DFT results

Task: estimate the MS2 result for CuLa₄LiO₈ (space group #65) (+2.4% uniaxial strain along [100]).
Answer: theoretical minimum direct band gap 1.357 eV

Task: estimate the PBE result for a sheet of Mg2GeSe6S.
Answer: ionization energy 6.07 eV

Q: What does MACE-MPA-0+D3(BJ) (machine-learned potential) give for ordered K₀.₅Rb₀.₅AuO₂ (space group #38) (remark: doubtful: it relaxed to a cell whose proportions differ from the given one's by over 8%)?
A: The modulus of rigidity (Hill average) is 12.27 GPa, the polycrystalline Young's modulus (Hill) is 32.76 GPa, the Voigt-Reuss-Hill Poisson ratio ν_VRH is 0.335, the polycrystalline longitudinal sound velocity is 2.882 km/s, the shear sound speed (polycrystalline) is 1.437 km/s and the ΘD (elastic) is 175.8 K.

Task: estimate the PBE result for CdPb₂SeTe₂ (space group #107).
Answer: formation enthalpy -0.39 eV per atom

Task: estimate the TASK result for Y3InC (space group Pm-3m) (-1.2% biaxial strain in the (110) plane).
Answer: theoretical electronic band gap 0.00 eV

Q: What does PBE give for Ga₂NSb (space group #115) (remark: doubtful)?
A: The density of states N(E) averaged over approximately EF ± 0.2 eV is 0.353 states/eV per atom.

Q: What does mBJ give for ordered Sn₀.₅Si₀.₅O₂ (space group #5) (+2.4% biaxial strain in the (010) plane)?
A: The hole eff. mass (directional harmonic avg.) is 2.646 m_0.

Q: What does PET-OMat-S (machine-learned potential) give for La₄Pb₃ (space group #220)?
A: The cell volume per atom is 34.9 Å3/atom.
In experiments on it, the volume is 33.81 Å³/atom (diffraction).

Task: estimate the MACE-MPA-0 (machine-learned potential) result for rutile-type F₂Ni.
Answer: cell volume per atom 11.3 Å3/atom
In the lab, it shows a volume of 11.11 Å³/atom (diffraction).

Task: estimate the r2SCAN result for BaS (space group #194) (remark: without LO-TO splitting).
Answer: highest optical phonon frequency at Γ 234 cm^-1
Experiment gives BaS (Fm-3m) a highest zone-centre phonon of 150 cm⁻¹ (infrared reflection TO mode).

Q: What does PBE+D3 give for AgI (space group #225)?
A: The modulus of rigidity (Hill average) is 12.12 GPa, the polycrystalline Young's modulus (Hill) is 32.86 GPa, the elastic constant C11 is 60.30 GPa, the elastic constant C12 is 26.93 GPa and the elastic constant C44 is 9.76 GPa.
Experimentally, AgI (wurtzite, P63mc) has a shear modulus of 4.39 GPa (298 K, Hill average of measured single-crystal constants, ultrasonic pulse). Experimentally, AgI (β, P63mc) has a Young's modulus of 12 GPa.

Q: What does PW91 give for CuIr (space group #12)?
A: The density of states N(E) averaged over approximately EF ± 0.2 eV is 1.275 states/eV per atom.

Task: estimate the PBE result for a 2D slab of Pt₃SSe₄Te (+0.8% uniaxial strain along a shortest lattice vector) (remark: doubtful).
Answer: electron affinity 4.61 eV

Q: What does PBEsol give for ordered Cd₀.₅Zn₀.₅C₂N₂S₂ (space group #82) (-1.2% uniaxial strain along [001])?
A: The hole eff. mass (directional harmonic avg.) is 3.760 m_0, the energy difference ΔE with respect to the unstrained lattice is 0.095 meV per atom and the axial stress under uniaxial loading (tensile positive) is -0.028 GPa.

Task: estimate the PBEsol result for Hg₂MnSn₂ (space group #69).
Answer: formation enthalpy 0.06 eV per atom

Q: What does optB86b-vdW give for LiAgS2 (space group Pnnm)?
A: The theoretical electronic band gap is 0.43 eV.

Task: estimate the GW (G0W0@PBE) result for InAlP2 (space group P3m1) (-1% biaxial strain in the (11-20) plane).
Answer: theoretical electronic band gap 2.03 eV
As measured, Al0.5In0.5P (alloy, F-43m) has a smallest direct gap of 2.61 eV (film, 6e+17 carriers per cm³, p-type cladding layer in laser structure, photoreflectance).

Task: estimate the PBEsol result for cubic perovskite BaHfS₃.
Answer: hole eff. mass (directional harmonic avg.) 0.550 m_0, modulus of rigidity (Hill average) 45.60 GPa, polycrystalline Young's modulus (Hill) 115.7 GPa, relative total energy (P4mm phase taken as zero) 0.00 meV per atom and Voigt-Reuss-Hill Poisson ratio ν_VRH 0.269

Q: What does PBEsol give for CRh₂W₂ (space group #166) (-0.75% biaxial strain in the (0001) plane)?
A: The density of states N(E) averaged over approximately EF ± 0.2 eV is 0.752 states/eV per atom, the energy difference ΔE with respect to the unstrained lattice is 2.309 meV per atom and the mean in-plane normal stress in the tension-positive convention is -3.846 GPa.

Task: estimate the PET-MAD-S 1.6 (machine-learned potential) result for Ge₂P₄Si (space group #11).
Answer: cell volume per atom 23.0 Å3/atom

Q: What does GW (G0W0@PBEsol) give for ordered Sn₀.₂₅Ge₀.₇₅Se (space group #6) (+1% uniaxial strain along [100])?
A: The theoretical minimum direct band gap is 1.164 eV.

Q: What does HSE06@PBE give for Li16Ta2N8O (space group R-3)?
A: The theoretical electronic band gap is 4.49 eV.

Task: estimate the PBE+D3(BJ) result for PtS₂Se₂Sn (space group #156) (+3.38% shear strain between [11-20] and [0001]).
Answer: mean NN distance 2.537 Å, minimum first-shell distance around S 2.435 Å and largest S–ligand distance in the first coordination shell 2.622 Å

Task: estimate the SCAN result for SrSnO3 (space group P3m1) (remark: doubtful: it includes the strain energy of another functional's geometry).
Answer: formation enthalpy -2.14 eV per atom

Q: What does PBEsol give for O₉Pb₃Ti₂Zr (space group #25)?
A: The bulk modulus is 99 GPa.

Q: What does PBEsol give for AlGaO3 (space group R-3) (+3% biaxial strain in the (0001) plane) (remark: doubtful)?
A: The hole eff. mass (directional harmonic avg.) is 1.504 m_0 and the energy difference ΔE with respect to the unstrained lattice is 24.13 meV per atom.

Q: What does PBE+U give for O₄PV (space group #88) (remark: doubtful)?
A: The theoretical minimum direct band gap is 1.994 eV.

Task: estimate the LDA result for Pb7Bi4Se13 (space group C2/m) (-1% uniaxial strain along [100]).
Answer: average electron effective mass 0.12 m_0

Task: estimate the PBE result for antiperovskite AlCLa₃.
Answer: formation enthalpy -0.22 eV per atom

Task: estimate the HSE06+D3(BJ) result for ordered Sc₀.₇₅Al₀.₂₅N (space group #166).
Answer: theoretical electronic band gap 1.24 eV

Q: What does PBE give for PbGe3Si2N8 (space group Pm) (-1.2% uniaxial strain along [010])?
A: The unit-cell edge length a is 8.015 Å, the lattice constant b is 3.070 Å, the unit cell dimension c is 8.167 Å, the density is 5.552 g cm⁻³, the mean NN distance is 1.814 Å and the minimum first-shell distance around Pb is 2.088 Å.

Q: What does PBEsol give for Cu2Al3 (space group Immm) (+1.6% uniaxial strain along [100], other dimensions held)?
A: The density of states N(E) averaged over approximately EF ± 0.2 eV is 0.351 states/eV per atom, the energy difference ΔE with respect to the unstrained lattice is 1.668 meV per atom and the axial stress under uniaxial loading (tensile positive) is 2.383 GPa.